First-principles data

Li₂SnMoO₆ (R3)
functional: DFT (PBEsol)
calculated smallest direct gap: 2.220 eV

ordered Ba₀.₅Sr₀.₅TiO₃ (Pmm2), +2.4% uniaxial deformation along [001], cell otherwise fixed
functional: hybrid DFT (HSE06)
calculated smallest direct gap: 3.791 eV
measured: Ba0.5Sr0.5TiO3 (alloy, Pm-3m): smallest direct gap = 3.96 eV (film, optical transmittance)

stishovite (SiO₂) (P4₂/mnm)
functional: hybrid DFT (HSE06)
calculated smallest direct gap: 7.099 eV
measured: optical gap = 8.75 eV (single crystal, 290 K, optical absorption threshold)

macedonite (PbTiO₃)
functional: GW (G0W0 from PBE)
calculated smallest direct gap: 3.933 eV

LuAlO₃ (Imma)
functional: AM05
calculated smallest direct gap: 4.510 eV

Sc₂Ge₂Te₅ (P-3m1), under biaxial strain of +0.5% in the (11-20) plane
functional: hybrid DFT (HSE06)
calculated smallest direct gap: 1.121 eV

ordered PbZr₀.₅Ti₀.₅O₃ (P4/mmm)
functional: mBJ
calculated smallest direct gap: 2.408 eV

MgZnSc4Se8 (F-43m)
functional: PBE0
calculated smallest direct gap: 2.155 eV

ordered Ga₀.₅Al₀.₅N (P3m1)
functional: HSE06@PBE
calculated smallest direct gap: 4.218 eV

Sr2PtTeO6 (I4/m), on the lattice of Sr2NiTeO6
functional: hybrid DFT (HSE06)
calculated smallest direct gap: 0.219 eV

YSc2InN4 (I4/mmm)
functional: HSEsol
calculated smallest direct gap: 1.715 eV

GeSi₂C₃ (I-4m2), in the unit cell of PbSi₂C₃
functional: PBE0@PBE
calculated smallest direct gap: 3.660 eV

defect chalcopyrite ZnIn₂Te₄, (001) biaxial strain, ε∥ = +1%, ε⊥ = 0
functional: DFT (LDA)
calculated smallest direct gap: 0.823 eV
measured: unstrained ZnIn2Te4 (I-4): smallest direct gap = 1.87 eV (reflectivity)

AgTlI₂ (I4/mcm), under biaxial strain of -0.5% in the (001) plane
functional: HSE06@PBE
calculated smallest direct gap: 1.847 eV

PbSO₄, nanosheet, in the unit cell of SnSO₄
functional: HSE06@PBE
calculated smallest direct gap: 6.039 eV

ordered In₀.₅Al₀.₅N (P3m1), under biaxial strain of +4.5% in the (0001) plane
functional: DFT (PBEsol)
calculated smallest direct gap: 0.776 eV
measured: In0.5Al0.5N (alloy, wurtzite, P63mc): optical gap = 2.56 eV (film, sputtered on sapphire, degenerate n-type 10^20-10^21 cm-3, Burstein-Moss shifted)

TiGe2O6 (C2)
functional: DFT (PBEsol)
calculated smallest direct gap: 4.270 eV

orthorhombic FeTe₂
functional: WC
remark: doubtful: the gap is so narrow that the bands may be crossed or inverted
calculated smallest direct gap: 0.590 eV

HfSn3S8 (R-3m), on the lattice of TiSn3S8
functional: DFT (PBE)
calculated smallest direct gap: 0.693 eV

ordered Zr₀.₇₅Ti₀.₂₅O₂ (P-4m2), under 7.5 GPa
functional: DFT (LDA)
calculated smallest direct gap: 2.325 eV

HfGeO₄ (I4₁/a), ε_[110] = +1.5%, uniaxial
functional: HSE06@PBE
calculated smallest direct gap: 5.840 eV

In₂SiGeO₇ (Cm), ε_[001] = +1.6%, uniaxial
functional: DFT (PBE)
calculated smallest direct gap: 2.567 eV

ordered Sn₀.₅Ge₀.₅Si₂N₄ (Pm)
functional: PBE0@PBE
calculated smallest direct gap: 4.877 eV

ordered Sn₀.₇₅Ge₀.₂₅S₂ (P2/m), in the unit cell of Sn₃GeSe₈
functional: hybrid DFT (HSE06)
calculated smallest direct gap: 1.533 eV